Simulation summary

[DFT (LDA)] cubic Ag4MgCa in F-43m: cell volume per atom = 19 Å³/atom
[DFT (LDA)] rhombohedral GaCdSbTe in R3m, +2.25% biaxial strain in the (0001) plane: cell volume per atom = 31 Å³/atom
[PET-OMat-S (machine-learned potential)] orthorhombic Ni2CuFe3Ge2 in Fmmm: cell volume per atom = 12 Å³/atom
[mBEEF] CaWO4 in I41/a, +2% uniaxial strain along [001]: cell volume per atom = 14 Å³/atom [measured: unstrained CaWO4 (I41/a): volume = 13.04 Å³/atom (298 K, diffraction)]